When a RuSe$_2$(100) slab in Pnnm (film thickness 12.3 Å) is calculated with PBE, the average nearest-neighbor distance is 2.424 Å, the distance between the top and bottom atomic planes of the slab is 11.79 Å and the shortest interatomic contact is 2.353 Å.

We ran r2SCAN on a niobium substitutional on titanium in TiWAl$_6$ in P4/mmm (1/4 substitution) and found that its electronic DOS in a window of about ±0.4 eV centered on the Fermi energy is 0.277 states/eV per atom.

We ran PBEsol on the (100) surface of NaMnP in P4/nmm (11.1 Å film) and found that its electronic DOS in a window of about ±0.2 eV centered on the Fermi energy is 0.557 states/eV per atom, its electron spin polarization in an energy window around E$_F$ is -41.43 % and its largest atomic spin magnetic moment is 2.508 μB.

We ran PBE on a HfC(0001) slab in P6$_3$/mmc (film thickness 11.6 Å) and found that its average nearest-neighbor distance is 2.223 Å, its distance between the top and bottom atomic planes of the slab is 9.129 Å and its shortest interatomic contact is 2.223 Å.

We ran PBE on a tin substitutional on aluminum in PtCuAl$_4$ in I422 (1/16 substitution) (remark: doubtful: it includes the strain energy of another functional's geometry) and found that its energy of substitution is 0.61 eV.

When a neutral iridium vacancy in MoIr in R-3m (32-atom supercell, Ir-rich conditions) is calculated with PBE (remark: doubtful: it includes the strain energy of another functional's geometry), the formation energy is 3.08 eV.

When the (001) surface of alpha-cristobalite GeO2 in P41212 (5.5 Å film) is calculated with revPBE, the electron affinity is 5.37 eV.

We ran mBJ on Sc$_2$GeSiO$_7$ in Cm and found that its theoretical bandgap is 5.77 eV.

We ran PBE on a (10-10)-oriented film of LiAg (≈8 Å thick, Li → Au substitution at the outermost Li sites) and found that its electronic DOS in a window of about ±0.2 eV centered on the Fermi energy is 0.293 states/eV per atom.

When neutral interstitial hydrogen in ordered Sn$_{0.75}$Ge$_{0.25}$O$_2$ in Pmmm (24 atoms per supercell) is calculated with vdW-DF-C09, the theoretical widest DOS gap near the Fermi level E$_F$ is 0.602 eV and the theoretical energy separation between the highest filled and lowest empty states is 0.000 eV.

We ran PBEsol on CsKPt4Se6 in R3m (remark: doubtful) and found that its relative permittivity ε$_r$ (electronic contribution, averaged over directions) is 9.801 and its isotropically averaged refractive index n(λ → ∞) is 3.131.

When an isolated sheet of 3R graphite (C) (layer number N = 1) is calculated with LDA (remark: doubtful), the workfunction is 4.48 eV. In the lab, C (graphene, P63/mmc) shows a work function of 4.46 eV (monolayer, threshold X-PEEM).

We ran PET-OMat-S (machine-learned potential) on Hg2SSe in P3m1 and found that its elastic stiffness coefficient c$_{44}$ is 12.98 GPa, its Poisson's ratio from the Hill-averaged bulk and shear moduli is 0.351, its polycrystalline longitudinal sound velocity is 2.956 km/s, its transverse sound velocity v$_t$ of the polycrystalline aggregate is 1.415 km/s and its Debye temperature derived from elastic moduli is 154.3 K.

When an antimony substitutional on selenium (site 4 of 7) in ordered In$_{0.875}$Ga$_{0.125}$Te$_{0.125}$Se$_{0.875}$ in P3m1 (1/28 substitution) is calculated with PBE+D3(BJ), the a-axis length is 4.061 Å, the c lattice constant is 33.03 Å, the average distance from the impurity site to the 3 nearest atoms is 2.783 Å and the lattice volume change on a per-atom basis is 0.352 %.

When Suzuki phase Na$_6$CdCl$_8$ is calculated with PBE, the a-axis length is 11.37 Å.

When a NiP(010) slab in Pbca (film thickness 3.4 Å) is calculated with PBE, the electronic DOS in a window of about ±0.4 eV centered on the Fermi energy is 0.494 states/eV per atom.